Simulation summary

MnB4 (Immm), -1.2% (100) biaxial strain by PBEsol => volume 7.1 Å³ per atom [observed: unstrained MnB4 (C2/m): volume 7.33 Å³/atom (diffraction)]
AgCu3S2 (R-3m) by PET-OMAD-S (machine-learned potential) => volume 15.3 Å³ per atom
ScSi2 (Cmcm) by PET-MAD-S 1.6 (machine-learned potential) => volume 17.0 Å³ per atom [observed: ScSi2 (P6/mmm): volume 14.97 Å³/atom (diffraction)]
Nb2Mo5 (I4/mmm), +0.8% strain applied along the [110] axis by PBEsol => volume 15.9 Å³ per atom
CdIn2SiO6 (R3) by r2SCAN => volume 11.2 Å³ per atom
RbAg3I6 (Cmmm), at p = 3 GPa by r2SCAN => volume 33.7 Å³ per atom
MnBi2AlO6 (R3) by MACE-MPA-0 (machine-learned potential) => volume 12.4 Å³ per atom
FeMnPt3Ni (P4mm), at p = 2 GPa by r2SCAN (remark: not the ground state) => volume 13.9 Å³ per atom
WNbPt2 (Cmmm) by SevenNet-l3i5 (machine-learned potential) => volume 15.9 Å³ per atom
Pd2NiSn4 (R-3m), +4.5% strain applied along the [1-100] axis by r2SCAN => volume 20.4 Å³ per atom
W2Ta3Ni (Cm) by MACE-MPA-0 (machine-learned potential) => volume 16.4 Å³ per atom
CaEuFe4Si4 (Cmmm), -1% (010) biaxial strain by HSE06 (remark: doubtful) => volume 16.9 Å³ per atom
Ba2UZnO6 (Fm-3m) by PBEsol => volume 14.5 Å³ per atom
Pd2Si (P-62m), +2% (10-10) biaxial strain by HISS => volume 14.0 Å³ per atom [observed: unstrained Pd2Si (P-62m): volume 13.94 Å³/atom (diffraction)]
ZrPt2Se6 (C2/m), -2.4% (001) biaxial strain by r2SCAN+D3(BJ) => volume 22.3 Å³ per atom
In5GaAlP7 (R3m), -1.2% biaxial strain in the (0001) plane by PBEsol => volume 23.5 Å³ per atom
TaRhCo4 (F-43m) by r2SCAN (remark: doubtful) => volume 12.3 Å³ per atom
Nb5Ag (Cmmm), +1.6% strain applied along the [001] axis by PBEsol => volume 17.4 Å³ per atom
cubic SrTiO3, +2.4% (111) biaxial strain by mBEEF => volume 12.5 Å³ per atom [observed: unstrained SrTiO3 (Pm-3m): volume 11.91 Å³/atom (diffraction)]
C12H10N2Te2 (P1) by rVV10 => volume 11.6 Å³ per atom
Ni4V2Ge5 (Ibam) by PET-MAD-S 1.6 (machine-learned potential) => volume 13.8 Å³ per atom
VMn3Se6 (R-3), -1.6% (0001) biaxial strain by SevenNet-0 (machine-learned potential) => volume 20.4 Å³ per atom
CuSn4 (P3_121) by PET-OMat-S (machine-learned potential) => volume 25.1 Å³ per atom
Ga2B2N3As (P3m1), at p = 2 GPa by r2SCAN+rVV10 => volume 12.0 Å³ per atom
Ge2SSe (P4/mmm) by LDA => volume 19.8 Å³ per atom
Li2MgC2O6 (R-3) by MACE-MPA-0 (machine-learned potential) => volume 9.6 Å³ per atom
W6Mo3Cr3C7N5 (P1), -0.5% biaxial strain in the (001) plane by PBEsol => volume 9.5 Å³ per atom
Sc4Ni6SiGe (P-3m1), -0.8% strain applied along the [11-20] axis by r2SCAN => volume 13.8 Å³ per atom
La4FeCuCo2Ge8 (Cm), -3% biaxial strain in the (001) plane by r2SCAN => volume 18.8 Å³ per atom
CuPt (Pmma) by PBEsol => volume 13.2 Å³ per atom
SnGe3Pb6 (I-4m2) by r2SCAN => volume 35.3 Å³ per atom
coesite (SiO2) by HSE06 => volume 11.6 Å³ per atom [observed: volume 11.45 Å³/atom (diffraction)]